Calculated properties

When La2MnNiO6 in P21/c is calculated with r2SCAN+rVV10, the volume is 11.5 Å³/atom.
When L21 GaCu₂Sc is calculated with PET-OMAD-S (machine-learned potential), the volume is 14.2 Å³/atom. Measurements on GaCu2Sc (Fm-3m) find a volume of 14.59 Å³/atom (diffraction).
When ZnCd₂SSe₂ in P3m1, no. 156 is calculated with PET-OMat-S (machine-learned potential), the volume is 26.5 Å³/atom.
We ran vdW-DF-C09 on Pt2CoPdNi4Si4 in I4mm and found that its volume is 12.3 Å³/atom.